DFT results

- zinc-blende SnC (F4̄3m, no. 216): DFT-PBE maximum zone-centre vibrational frequency of the computational cell 605.8 1/cm
- ordered Sn₀.₂Si₀.₈C (R3m, no. 160), P dopant on a Si site (site 3 of 4), on 1 of 16 sublattice sites: r2SCAN+rVV10 (remark: doubtful) total spin magnetic moment of the cell 0.116 μB, largest local magnetic moment (spin contribution) 0.002 μB
- rhombohedral Sb₂Se₃ (R3̄m, no. 166), neutral vacancy on the Sb sublattice, simulation box of 35 atoms: PBE+D3(BJ) mean radial displacement of the defect's first coordination shell (positive outward) -0.006 Å, maximum displacement of a host atom from its unrelaxed position 0.133 Å
- Ag₃Cd (P6₃/mmc, no. 194): DFT-PBEsol mean atomic volume 17.3 Å^3/atom
- LaCuOS (P4/nmm, no. 129): PBEsol+U+D3 calculated band gap 2.00 eV [experiment: band gap = 3.1 eV (ZrCuSiAs type)]
- (1 0 0) NbWO₄ surface (Cmmm, no. 65), 7.0 Å thick film: DFT (r2SCAN) mean nearest-neighbour distance 1.939 Å, slab thickness d between the centres of the outermost atoms 6.953 Å, separation of the closest pair of atoms 1.853 Å
- Hf2Zr2C3N (C2/m), under +0.8% of biaxial strain in the (10-10) plane (on the ordered crystal's own axes): DFT (r2SCAN) electronic density of states near the Fermi level (within about 0.4 eV) 0.155 states/eV per atom
- (1 0 0) TaPO₅ surface (P4/nmm, no. 129), 6.5 Å thick film: PET-MAD-S 1.6 (machine-learned potential) surface energy σ 1.29 J/m²
- IrPdSi2 (Pmn21), (100) surface, 3.5 Å film: DFT-PBEsol surface energy σ 1.67 J/m²
- ZrSiC₂ (P6₃mc, no. 186): DFT-PBE length of lattice vector a 3.381 Å, c lattice constant 10.90 Å, ρ 4.414 g cm⁻³, mean nearest-neighbour distance 1.964 Å, separation of the closest pair of atoms 1.868 Å
- ZnSnPAs (R3m), neutral O interstitial, 28-atom cell: DFT-PBE electronic density of states near the Fermi level (within about 0.4 eV) 0.118 states/eV per atom
- B3N2P (P3m1), S substituting for P, 1 in 4: PET-OMat-S (machine-learned potential) substitutional energy 0.48 eV
- (101̄0) NiAs-type CrTe surface, 14.0 Å thick film: DFT-PBEsol workfunction 4.55 eV
- (1 1 0) B1 ZnO surface, 12.1 Å thick film: hybrid DFT (HSE06) calculated smallest valence-to-conduction band gap at the same k-point 1.647 eV [experiment: bulk ZnO (hexagonal, P63mc): band gap = 3.35 eV]
- TaCu (R-3m), (11-20) surface, 5.6 Å film: MACE-MPA-0 (machine-learned potential) surface energy σ 1.84 J/m²
- γ-GaSe (R3m, no. 160), neutral Li interstitial defect, simulation box of 28 atoms: DFT (LDA) calculated widest DOS gap near the Fermi level EF 0.569 eV, calculated ε(lowest unoccupied) − ε(highest occupied) 0.000 eV [experiment: undoped GaSe (R3m): band gap = 2.0 eV]
- (1 0 0) β-Ga₂O₃ surface, 6.0 Å thick film: revPBE+D3(BJ) (remark: doubtful: it includes the strain energy of another functional's geometry) surface energy σ 0.80 J/m²
- In₂GaAsP₂ (Cc, no. 9): r2SCAN0 (remark: doubtful: it includes the strain energy of another functional's geometry) ΔH_mix relative to Ga₃AsP₂ (Cc) and In₃AsP₂ (Cc) 13.01 meV atom⁻¹
- ordered GaTe₀.₅S₀.₅, two-dimensional structure: DFT (r2SCAN) (remark: doubtful) conduction band minimum below the vacuum level 4.36 eV
- ScNbS₄ (P2/m, no. 10), two-dimensional structure, 3 monolayers: PBE+D3(BJ) mean nearest-neighbour distance 2.459 Å, out-of-plane distance between the outermost atoms 14.12 Å, average layer spacing d_avg 5.598 Å
- (0 0 1) RuCu₂ surface (I4/mmm, no. 139), 5.8 Å thick film: DFT-PBE mean nearest-neighbour distance 2.563 Å, slab thickness d between the centres of the outermost atoms 3.839 Å, separation of the closest pair of atoms 2.563 Å
- W3Ge2Si4 (C2/m), (100) surface, 6.0 Å film: r2SCAN+SOC workfunction 4.98 eV
- (1 1 0) rock-salt SrTe surface (Fm3̄m, no. 225), 11.9 Å thick film: WC calculated band gap 1.40 eV [experiment: bulk SrTe (Fm-3m): smallest direct gap = 3.6 eV (optical spectroscopy)]
- L21 VMn₂Si: DFT-PBEsol magnetic moment 0.19 μB per atom